Computed values

Task: estimate the SCAN+rVV10 result for Na1 P2 S6 Sb1 (P21).
Answer: computed maximum bandgap in the neighbourhood of the Fermi energy 2.424 eV and computed energy gap between occupied and unoccupied states 2.424 eV

Task: estimate the vdW-DF3-opt1 result for Br4 In1 O1 Ta1 (P1).
Answer: computed maximum bandgap in the neighbourhood of the Fermi energy 0.830 eV and computed energy gap between occupied and unoccupied states 0.830 eV

Task: estimate the BLYP result for KB2SbO6 (R-3).
Answer: computed maximum bandgap in the neighbourhood of the Fermi energy 3.550 eV and computed energy gap between occupied and unoccupied states 3.550 eV

Q: What does PBEsol give for a neutral yttrium-on-lutetium antisite defect in La2 Lu1 O6 Y1 (P21/c) (40-atom cell)?
A: The computed maximum bandgap in the neighbourhood of the Fermi energy is 4.266 eV and the computed energy gap between occupied and unoccupied states is 4.266 eV.

Task: estimate the vdW-DF-C09 result for platinum substituting for palladium in a sheet of Pd1 Se4 Sn1 (1 in 6).
Answer: computed maximum bandgap in the neighbourhood of the Fermi energy 0.550 eV and computed energy gap between occupied and unoccupied states 0.550 eV

Task: estimate the PBEsol result for the neutral strontium vacancy in H1 I1 O1 Sr1 (C2/m) (32-atom cell) (remark: doubtful: the moment doesn't fit the electron count, so bands are partly filled on this k-mesh).
Answer: computed maximum bandgap in the neighbourhood of the Fermi energy 3.768 eV and computed energy gap between occupied and unoccupied states 0.000 eV

Task: estimate the HSE06 result for Ge9 Si5 (Cm).
Answer: computed maximum bandgap in the neighbourhood of the Fermi energy 1.019 eV and computed energy gap between occupied and unoccupied states 1.019 eV

Task: estimate the HSE06 result for a neutral phosphorus-on-gallium antisite defect (next to 1 N) in Al2 Ga2 N1 P3 (P3m1) (32-atom cell).
Answer: computed maximum bandgap in the neighbourhood of the Fermi energy 0.437 eV and computed energy gap between occupied and unoccupied states 0.000 eV

Task: estimate the HISS result for Nb1 O4 V1 (Pmma) (remark: doubtful).
Answer: computed maximum bandgap in the neighbourhood of the Fermi energy 2.644 eV

Q: What does HSE06 give for neutral interstitial hydrogen in Hf1 O6 Sr4 (R-3c) (44-atom cell)?
A: The computed maximum bandgap in the neighbourhood of the Fermi energy is 5.063 eV, the computed energy gap between occupied and unoccupied states is 0.000 eV and the maximum local spin moment is 0.052 μ_B.

Q: What does HSE06 give for the neutral zirconium vacancy in vacancy-ordered double perovskite Rb2ZrCl6 (Fm-3m) (36-atom cell)?
A: The computed maximum bandgap in the neighbourhood of the Fermi energy is 2.541 eV, the total magnetization of the cell is 4 μ_B and the maximum local spin moment is 0.623 μ_B.

Q: What does HISS give for nitrogen substituting for oxygen (next to 2 V) in Co1 K2 O7 V2 (P-421m) (1 in 14)?
A: The computed maximum bandgap in the neighbourhood of the Fermi energy is 2.922 eV, the computed energy gap between occupied and unoccupied states is 0.034 eV, the total magnetization of the cell is 7 μ_B and the maximum local spin moment is 2.836 μ_B.

Q: What does HSE12 give for lead substituting for tin (next to 4 Si) in ordered Sn0.375Ge0.375Si0.25 (Pmm2) (1 in 12)?
A: The computed maximum bandgap in the neighbourhood of the Fermi energy is 0.352 eV and the computed energy gap between occupied and unoccupied states is 0.352 eV.

Q: What does HSE06 give for Mg2Zn5S7 (R3m)?
A: The computed maximum bandgap in the neighbourhood of the Fermi energy is 3.506 eV and the computed energy gap between occupied and unoccupied states is 3.506 eV.

Q: What does HSE06 give for In7 Ru1 Sb8 (P-4m2) (far pair) (remark: doubtful)?
A: The computed maximum bandgap in the neighbourhood of the Fermi energy is 0.440 eV and the computed energy gap between occupied and unoccupied states is 0.440 eV.

Task: estimate the HSE06 result for Bi substituting for Se in YSeF (P63/mmc) (1 in 18).
Answer: computed maximum bandgap in the neighbourhood of the Fermi energy 0.934 eV, total magnetization of the cell 1 μ_B and maximum local spin moment 0.335 μ_B

Task: estimate the HSE06 result for phosphorus substituting for antimony in double perovskite Ba2InSbO6 (1 in 4).
Answer: computed maximum bandgap in the neighbourhood of the Fermi energy 2.020 eV and computed energy gap between occupied and unoccupied states 2.020 eV

Q: What does DD-PBE0 give for the neutral uranium vacancy in β-UCdO4 (24-atom cell) (remark: doubtful: the moment doesn't fit the electron count, so bands are partly filled on this k-mesh)?
A: The computed maximum bandgap in the neighbourhood of the Fermi energy is 0.765 eV, the computed energy gap between occupied and unoccupied states is 0.000 eV, the total magnetization of the cell is 2.75 μ_B and the maximum local spin moment is 0.736 μ_B.

Task: estimate the HSE06 result for gallium substituting for copper (site 1 of 2) in orthorhombic Cu3AsS4 (1 in 12) (remark: doubtful: the cell isn't fully relaxed).
Answer: computed maximum bandgap in the neighbourhood of the Fermi energy 0.932 eV and computed energy gap between occupied and unoccupied states 0.932 eV
Experiment gives undoped Cu3AsS4 (Pmn21) a band gap of 1.24 eV.

Task: estimate the DD-RSH-CAM result for Cs substituting for K in KAcCl4 (P4/mmm) (1 in 4).
Answer: computed maximum bandgap in the neighbourhood of the Fermi energy 7.779 eV and computed energy gap between occupied and unoccupied states 7.779 eV

Q: What does LDA give for Ga substituting for In in spinel CdIn2O4 (Fd-3m) (12.5% Ga)?
A: The computed maximum bandgap in the neighbourhood of the Fermi energy is 0.953 eV and the computed energy gap between occupied and unoccupied states is 0.953 eV.

Q: What does HSE06 give for Te substituting for Br in CsBrF6 (R-3m) (1 in 4)?
A: The computed maximum bandgap in the neighbourhood of the Fermi energy is 1.920 eV, the computed energy gap between occupied and unoccupied states is 1.820 eV, the total magnetization of the cell is 1 μ_B and the maximum local spin moment is 0.263 μ_B.

Task: estimate the HSE06 result for the neutral barium vacancy in Ba1 Ca1 Cd1 Sb2 (Cmc21) (30-atom cell).
Answer: computed maximum bandgap in the neighbourhood of the Fermi energy 0.700 eV and computed energy gap between occupied and unoccupied states 0.000 eV

Q: What does r2SCAN+D4+SOC give for gallium substituting for mercury in C2 Hg1 I1 K1 N2 (Cmcm) (1 in 6)?
A: The computed maximum bandgap in the neighbourhood of the Fermi energy is 1.483 eV and the computed energy gap between occupied and unoccupied states is 0.000 eV.